Simulation summary

Crystal, Space group, Case, Functional, Remark, Result, measured
AlTe (aluminium monotelluride), Fm3̄m, "+1.5% uniaxial strain along [001], other dimensions held", GGA-PBEsol, -, D(E) averaged from about 0.2 eV below to about 0.2 eV above E_F 0.442 states/eV per atom; avg. Fermi velocity v_F 9.844 10⁵ m/s; strain energy 1.616 meV per atom; uniaxial stress (tension positive) 1.566 GPa, -
TlGa3Al2P6, P3m1, -, r²SCAN, doubtful, static dielectric constant ε_0 11.7, -
rhombohedral ferric fluoride, R3̄c, -, HSE, not the ground state, cell volume per atom 13.5 A^3/atom, volume = 12.98 Å³/atom (diffraction)
Be2 Hg2 Te7 Zn3, R3m, -, r²SCAN, -, lowest zone-center optical phonon frequency (negative if imaginary) 17.06 1/cm, -